DFT results

Formula & Symmetry & Case & Method & Remark & Result & measured \\
\hline
Cu$_3$Ag$_3$O$_2$ & P1 & - & r2SCAN+D4 & doubtful: it includes the strain energy of another functional's geometry & mixing energy relative to Ag$_3$O and Cu$_3$O in the P$\bar{3}$1m structure 28.95 meV per atom & - \\
zircon-type LuVO$_4$ & - & Ru$_{V}$, 1/6 substitution & HSE & - & calculated E$_{gap}$ (HOMO-LUMO) 1.453 eV; total spin magnetic moment of the cell 1 μB; largest local spin magnetic moment μ$_{spin}$ 0.497 μB & - \\
CoAl$_5$ & P$\bar{3}$m1 & - & v2-sregTM & - & total magnetic moment per atom 0.11 μB per atom & - \\
EuPtGe & P2$_1$3 & - & HISS & - & total magnetic moment per atom 2.34 μB per atom & - \\
Ti$_3$WNi$_2$ (110) & P4/mmm & 6.6 Å thin film & r²SCAN & - & specific surface energy 2.28 J/m2 & - \\
MgScZn$_3$ (001) & Cmcm & 4.3 Å thin film & HSE & - & WF 3.88 eV & - \\
ordered Mg$_{0.2}$Zn$_{0.8}$O & Immm & Ga$_{Zn}$ (site 1 of 2), 1/20 substitution & optB88-vdW & doubtful: it includes the strain energy of another functional's geometry & substitutional energy 0.20 eV & - \\
TaPtNiCu (100) & I$\bar{4}$m2 & 3.8 Å thin film & EAM (force field) & - & specific surface energy 2.24 J/m2 & - \\
SnSSe & C2/c & ultrathin sheet, 2-layer stack & r2SCAN+D3(BJ) & - & cleaving energy 0.31 J/m2 & - \\
Hf$_3$Cu & P4/mmm & - & r2SCAN+rVV10 & - & E$_f$ -0.08 eV/atom & - \\
ordered Y$_2$Ge$_{0.5}$Sn$_{0.5}$Se & I$\bar{4}$m2 & - & GGA-PBEsol & - & density of states N(E) averaged over approximately E$_F$ ± 0.4 eV 0.247 states/eV per atom & - \\
MoOBr$_3$Cl & P1 & - & r2SCAN+rVV10 & - & mixing energy relative to MoOBr$_4$ and MoOCl$_4$ in the I4 structure 1.683 meV per atom & - \\
La$_3$RhAu & Cmcm & - & GGA-PBEsol & - & lowest optical phonon frequency at Γ (imaginary shown as negative) 23.73 cm⁻¹ & - \\
Sb2S3 & P21/c & As substituting for Sb (site 1 of 2), 1 in 16 & r2SCAN+D3(BJ) & - & length of lattice vector a 4.255 Å; b 9.806 Å; lattice parameter c 13.11 Å; avg. dopant–NN distance (3 neighbors) 2.286 Å; relative variation of the volume per atom -0.624 % & - \\
PbSe & C2/m & - & r2SCAN+rVV10 & - & bulk elastic modulus 23 GPa & PbSe (Fm-3m): bulk modulus = 54.1 GPa \\
Sr$_2$As & I4/mmm & V$_{Sr}$ (q = 0) (9-fold site), 30-atom simulation cell & HSE & - & calculated E$_{gap}$ (HOMO-LUMO) 0.000 eV; largest local spin magnetic moment μ$_{spin}$ 0.061 μB & - \\
CoCuSn$_2$ (11$\bar{2}$0) & P$\bar{6}$m2 & 6.0 Å thin film & GGA-PBEsol & - & specific surface energy 1.29 J/m2 & - \\
TiMoC & - & (11$\bar{2}$0)-oriented film, thickness ≈ 8 Å & optB88-vdW & - & density of states N(E) averaged over approximately E$_F$ ± 0.2 eV 0.847 states/eV per atom & - \\
BaPb$_4$Se$_5$ & Immm & - & GGA-PBEsol & doubtful & hole effective mass (harmonic mean over directions) 0.224 m_e & - \\
Ta7V6 & R-3m & (10-11) surface, 4.3 Å film & HSE12 & - & calculated band gap 0.00 eV & - \\
Mg$_4$In$_3$Ga$_2$ & C2/m & Mg$_{In}$ (q = 0) (next to 4 In and 8 Mg), 36-atom simulation cell & r2SCAN+SOC & - & density of states N(E) averaged over approximately E$_F$ ± 0.4 eV 0.357 states/eV per atom & - \\
LaV$_2$Si$_2$C & P4/mmm & v$_{V}$ (q = 0), 24-atom simulation cell & HSEsol & - & spin polarization P close to the Fermi level -4.52 %; total spin magnetic moment of the cell 5.387 μB; largest local spin magnetic moment μ$_{spin}$ 0.805 μB & - \\
Cd2ZnSe3 & P31m & (10-10) surface, 6.3 Å film & HSE & - & calculated lowest direct band-gap energy E$_{dir}$ 2.885 eV & bulk Cd2ZnSe3 (alloy, P63mc): band gap = 1.99 eV (295 K, photoluminescence) \\
ordered In$_{0.5}$Ga$_{0.5}$Se & Pmm2 & Pb$_{Ga}$ (site 2 of 2), 1/8 substitution & MACE-MPA-0+D3(BJ) (machine-learned potential) & - & substitutional energy 1.05 eV & - \\